First-principles data

KCoF3 (potassium cobalt fluoride) (space group P4/mmm) by optB86b-vdW => V/N 13.3 Å3/atom; vs experiment: KCoF3 (Pm-3m): volume 13.49 Å³/atom (diffraction)
HfTaSe4 (hafnium tantalum selenide) (space group P-3m1) by DFT-r2SCAN => mean density of states in a window of roughly ±0.2 eV centred on EF 0.388 states/eV per atom
ordered Ga0.4Al0.6N (space group Imm2) by DFT-r2SCAN => electron effective mass m* 0.27 m_0
ordered AlP0.2As0.8 (space group Imm2) by MACE-MPA-0 (machine-learned potential) => lowest zone-centre optic mode frequency (negative when imaginary) 78.01 cm⁻¹
ordered Rb0.75K0.25InSbH (space group R3m) by DFT-HSE06 => a-axis lattice constant 9.193 Å, cell length c 20.04 Å, crystal density 4.232 g cm⁻³, avg. NN distance rNN 2.346 Å
ordered Cd0.5Hg0.5Se0.25Te0.75 (space group R-3m) by DFT-r2SCAN => V/N 27.2 Å3/atom
Sc2GeTe (space group P3m1), P3m1 order with 38% unlike pairs by BEEF-vdW => mean density of states in a window of roughly ±0.4 eV centred on EF 0.430 states/eV per atom
RuRh4Si5 (ruthenium rhodium silicide) (space group Cmmm) by DFT-r2SCAN (remark: doubtful: it includes the strain energy of another functional's geometry) => E_form -0.49 eV per atom
ScB3N4 (space group Amm2), Ima2 order by DFT-HSE06 (remark: doubtful: a label or description may not fit the structure that was computed) => calculated band-gap energy 1.73 eV
intermetallic HfZr2Rh3 (space group Immm), -1% biaxial strain in the (001) plane by OFR2 => V/N 17.4 Å3/atom
SiO2 (space group Cc), +1.5% biaxial strain in the (001) plane, other dimensions held by SCAN+rVV10 (remark: doubtful) => reciprocal of the direction-averaged inverse hole effective mass 2.080 m_0
CsYCdCl6 (cesium yttrium cadmium chloride) (space group P312), on the lattice of CsScCdCl6 by DFT-PBEsol => electron effective mass m* 0.72 m_0